First-principles data

We ran r2SCAN meta-GGA on the (211) surface of Ag16InB15Se32 (I-4) and found that its specific surface energy is 0.28 J/m2.

When Ta32ZnSr7O88 (P312) is calculated with r2SCAN meta-GGA, the average volume per atom is 13.0 Å³ per atom.

We ran r2SCAN meta-GGA on PdTi2N(10-11) surface (P63/mmc) and found that its specific surface energy is 1.96 J/m2.

When Nb2ZnBa3O9(10-11) surface (P-3m1) is calculated with r2SCAN meta-GGA, the specific surface energy is 1.10 J/m2.

When Si2CN4 (Aea2) is calculated with r2SCAN meta-GGA, the formation energy from the elements is -0.77 eV per atom.

We ran r2SCAN meta-GGA on the As interstitial (As_{i}) in In2MgGeN4 (I-42m) (remark: may include the filling of a band) and found that its E_b of one added As atom is -4.98 eV.

We ran r2SCAN meta-GGA on β-Si3N4 (P63/m) (NM calculation) and found that its average volume per atom is 10.4 Å³ per atom. In the lab, Si3N4 (P63/m) shows a volume of 10.40 Å³/atom (295 K, diffraction).

When the Cl interstitial (Cl_{i}) in ScLa3O6 (R-3) is calculated with r2SCAN, against HSE06's band edges, the donor depth below E_c is 3.99 eV, the energy separation between the deepest defect level and the nearest band edge is 1.65 eV and the acceptor level position above E_v is 1.65 eV.

When Cu4CeSi3 (P4/mmm) is calculated with r2SCAN meta-GGA, the ρ is 6.48 g/cc, the formation energy ΔE_cp relative to the most competing phases is 52 meV/atom, the atomization energy per atom is 4.56 eV per atom and the D(E_F) is 0.52 per eV per atom.

We ran r2SCAN meta-GGA on CrAg20Au15 (Pmm2) (remark: the magnetic order is undecided) and found that its magnetization M is 0.12 Bohr magnetons per atom.

When the Ni interstitial (Ni_{i}) in GaZn2O2N (Cmc21) is calculated with r2SCAN, against HSE06's band edges, the donor depth below E_c is 0.51 eV and the energy separation between the deepest defect level and the nearest band edge is 1.05 eV.

When Co5Fe4 (I4/mmm) is calculated with r2SCAN, from the Fermi surface, the average plasma frequency is 6.80 eV.